Simulation summary

Calculations on antifluorite dipotassium monoxide (Fm-3m) with HSE06 yield a calculated band gap of 3.15 eV.
In experiments on BN (R3m), the optical gap is 5.95 eV (3-layer polytype, 8 K, micro-photoluminescence). Calculations on r-boron nitride with sX-LDA yield a calculated band gap of 5.01 eV.
As measured, Hf3SeS5 (alloy, P-3m1) has a band gap of 1.73 eV (300 K, optical absorption edge). With HSE06+D3(BJ), we obtain for rhombohedral Hf3SeS5 (R3) a calculated band gap of 1.45 eV.
With HSEsol, we obtain for rhombohedral Ta2PtAl3 (R-3m) a calculated band gap of 0.00 eV.
Calculations on monoclinic Y5InN6 (P2/m) (+1.6% biaxial strain in the (010) plane) with optB88-vdW yield a calculated band gap of 0.65 eV.
Calculations on Ga4AlN3Sb2 (R3m) with HISS yield a calculated band gap of 0.00 eV.
Calculations on trigonal InAl5P3N3 (P3m1) with r2SCAN yield a calculated band gap of 0.00 eV.
Calculations on monoclinic P2SSe2 (C2/m) with r²SCAN+D3(BJ) yield a calculated band gap of 0.38 eV.
In the lab, LiAl (Fd-3m) shows a band gap of 0 eV (NaTl type, metallic, no gap). With rev-vdW-DF2, we obtain for NaTl-type lithium aluminide a calculated band gap of 0.00 eV.
With HSE06, we obtain for orthorhombic Sn3MgO4 (Amm2) a calculated band gap of 1.46 eV.
Experimentally, unstrained Li2MnSnSe4 (orthorhombic) has a band gap of 2.03 eV. With PBEsol+U+SOC, we obtain for tetragonal Li2MnSnSe4 (I-4) (-1.5% biaxial strain in the (001) plane) a calculated band gap of 1.53 eV.
Calculations on CaMg2PAs (P3m1) with r2SCAN yield a calculated band gap of 1.73 eV.
Experiment gives BeTe (F-43m) a band gap of 2.8 eV. With RS-DDH, we obtain for cubic BeTe (beryllium telluride) (F-43m) a calculated band gap of 2.75 eV.
With SCAN0, we obtain for NaCuHgSnSe4 (I-4) (+2.4% biaxial strain in the (110) plane, other dimensions held) a calculated band gap of 1.35 eV.
Experiment gives KTaO3 (Pm-3m) a band gap of 3.5 eV (n-type). Calculations on cubic potassium metatantalate (+2% uniaxial strain along [111]) with PBEsol yield a calculated band gap of 2.08 eV.
With r²SCAN+D3(BJ)-ATM, we obtain for monoclinic ordered La3As0.5P1.5 (Cm) a calculated band gap of 0.00 eV.
Calculations on trigonal LiLuAg2P2 (P-3m1) with HSE06 yield a calculated band gap of 0.66 eV.
Measurements on unstrained AgAlS2 (I-42d) find a band gap of 3.13 eV (single crystal, room-temperature gap). With DSH, we obtain for trigonal AgAlS2 (silver thioaluminate) (P3m1) (+1.12% shear strain between [0001] and [11-20]) a calculated band gap of 3.00 eV.
Calculations on Ni6Ga4AlSn (I4/mmm) with r2SCAN yield a calculated band gap of 0.00 eV.
With evGW@r²SCAN, we obtain for 3R-copper indium oxide (-0.5% uniaxial strain along [0001]) a calculated band gap of 2.15 eV.
Calculations on trigonal YAgSe2 (P3m1) with HSE06 yield a calculated band gap of 2.53 eV.
When unstrained V3Ge (Pm-3n) is measured, the band gap is 0 eV (a metal, no gap). With HSE06, we obtain for A15 V3Ge (Pm-3n) (-0.5% uniaxial strain along [001]) a calculated band gap of 0.00 eV.
Calculations on SrSiSn3 (Fmm2) (on the lattice of SrAlSn3) with SOGGA11 yield a calculated band gap of 0.00 eV.
With vdW-DF-cx, we obtain for rhombohedral Sr2Au3Ge (R-3m) a calculated band gap of 0.00 eV.